Task: estimate the HISS result for IrPtAl₂ [Cmme].
Answer: N(E) within ~0.4 eV of E_F 0.321 states/eV per atom and highest zone-center phonon frequency of the computed cell 429.2 cm-1

Task: estimate the PET-OMat-S (machine-learned potential) result for Ga4Al2As5Sb [P3m1].
Answer: average volume per atom 24.8 Å^3/atom

Task: estimate the PBEsol+DMFT result for TiTaAlN [P-6m2].
Answer: largest paramagnetic-state d-shell local moment at long times 0.122 μ_B, maximum short-time (τ = 0) d-shell moment 1.562 μ_B and quasiparticle mass enhancement 1.106

Task: estimate the SG4 result for TiZrW2N4 [Amm2].
Answer: ΔE_f -1.08 eV/atom

Task: estimate the GGA-PBEsol result for LiVCoAl [F-43m] ((001) in-plane biaxial strain of -2.4%).
Answer: average volume per atom 11.3 Å^3/atom

Task: estimate the SCAN result for Ga₄P₂AsSb [P3m1] (+2% uniaxial strain parallel to [1-100]).
Answer: calculated band gap 0.00 eV

Task: estimate the r²SCAN result for AuCu₂AsTe₄ [I-42m] (remark: without LO-TO splitting).
Answer: top zone-centre optical mode 191 cm-1

Q: What does HSE give for MoWO₃ [R3c]?
A: The calculated band gap is 0.00 eV.

Task: estimate the GGA-PBEsol result for Fr₂AgScBr₂Cl₄ [I4/mmm].
Answer: Debye temperature from elastic constants 157.0 K

Q: What does GGA-PBEsol give for LaPdCu₂ [R3m]?
A: The N(E) within ~0.2 eV of E_F is 0.510 states/eV per atom and the mean Fermi velocity ⟨v_F⟩ is 4.150 10⁵ m/s.

Q: What does GGA-PBEsol give for La₂Pd₂GeAs [P-6m2]?
A: The C33 is 105.4 GPa, the C44 is 37.06 GPa, the ħω_p (directional average) is 3.001 eV, the Drude plasma frequency for light polarized in the basal plane is 3.393 eV, the intraband plasma frequency ω_p (E ∥ c) is 1.998 eV and the mean ρ_0 × λ over crystal directions is 21.13 10⁻¹⁶ Ω m².

Task: estimate the GGA-PBEsol result for BaLaZn₂Sb₂ [P-3m1].
Answer: N(E) within ~0.2 eV of E_F 0.634 states/eV per atom, polycrystalline shear modulus in the Voigt-Reuss-Hill approximation 36.10 GPa, Hill-averaged Young's modulus 87.82 GPa, C11 112.0 GPa, C12 26.38 GPa and C13 32.32 GPa

Task: estimate the HSE result for Y4PSb3 [Cmmm].
Answer: N(E) within ~0.2 eV of E_F 0.084 states/eV per atom

Task: estimate the HSE result for VIrAl₂ [P4/mmm].
Answer: lowest optical phonon frequency at Γ (imaginary shown as negative) 118.8 cm-1

Task: estimate the PET-OMAD-S (machine-learned potential) result for Ag₂AlBTe₂Se₂ [C2].
Answer: transverse wave speed c_T in a polycrystalline solid 1.469 km s⁻¹ and Debye temperature from elastic constants 171.8 K

Task: estimate the HSE result for TiCoCuAl [Pmm2].
Answer: N(E) within ~0.2 eV of E_F 0.533 states/eV per atom and mean Fermi velocity ⟨v_F⟩ 4.304 10⁵ m/s

Task: estimate the DFT-LDA result for PbGeSn2S3Se [Pm].
Answer: ΔE_f -0.43 eV/atom

Q: What does rev-vdW-DF2 give for TaRh [Pnma]?
A: The N(E) within ~0.2 eV of E_F is 0.611 states/eV per atom.

Q: What does Tersoff (force field) give for Si₅C₃ [R3m] (-2% uniaxial strain parallel to [0001])?
A: The average volume per atom is 11.9 Å^3/atom.

Task: estimate the r²SCAN result for Rh2O3(II)-type Ga₂O₃ ((010) in-plane biaxial strain of -0.5%).
Answer: average volume per atom 9.3 Å^3/atom
Experimentally, unstrained Ga2O3 (C2/m) has a volume of 10.44 Å³/atom (273 K, diffraction).

Task: estimate the GGA-PBEsol result for LaPbO [P4/nmm].
Answer: average volume per atom 23.5 Å^3/atom

Q: What does r²SCAN give for Ga₂Al₂P₃Sb [R3m]?
A: The ΔE_f is -0.45 eV/atom.

Task: estimate the GGA-PBEsol result for Cs₂ThBr₅I [I4mm] (+0.8% uniaxial strain parallel to [100]).
Answer: average volume per atom 40.1 Å^3/atom

Q: What does TASK give for Pb₂SiS₄ [Ama2]?
A: The calculated band gap is 2.99 eV.